r2SCAN meta-GGA gives alpha-iron an elastic modulus C44 of 105.3 GPa, a maximum local spin moment of 2.802 μ_B, a Poisson's ratio νH in the Hill approximation of 0.324, a longitudinal acoustic velocity (polycrystalline average) of 5.767 km s⁻¹, an aggregate shear-wave velocity VS of 2.941 km s⁻¹ and a Debye temperature from elastic wave velocities of 430.0 K. Experimentally, Fe (Im-3m) has a C44 of 116.6 GPa (α, bcc, single crystal, 300 K), an ordered moment of 2.2 μB (for Fe, neutron scattering), a Poisson's ratio of 0.29 (polycrystal, 295 K), a longitudinal speed of sound of 5900 m/s (298 K), a transverse speed of sound of 3224 m/s, or 3.224 km/s (293 K) and a Debye temperature of 470 K (α (bcc), ferromagnetic).

PET-MAD-S 1.6 (machine-learned potential) gives Hg2Zn2S3Se (P3m1) an elastic modulus C44 of 17.30 GPa, a Poisson's ratio νH in the Hill approximation of 0.351, a longitudinal acoustic velocity (polycrystalline average) of 3.728 km s⁻¹, an aggregate shear-wave velocity VS of 1.788 km s⁻¹ and a Debye temperature from elastic wave velocities of 208.8 K.

PET-MAD-S 1.6 (machine-learned potential) gives Sn2Si3C2Ge3 (R3m) an elastic modulus C44 of 42.64 GPa, a Poisson's ratio νH in the Hill approximation of 0.281, an empirically estimated Vickers hardness of 6.674 GPa, a longitudinal acoustic velocity (polycrystalline average) of 5.438 km s⁻¹, an aggregate shear-wave velocity VS of 3.003 km s⁻¹ and a Debye temperature from elastic wave velocities of 372.7 K.

MACE-MPA-0 (machine-learned potential) predicts that Sn2CGe (R3m) has an elastic modulus C44 of 23.21 GPa.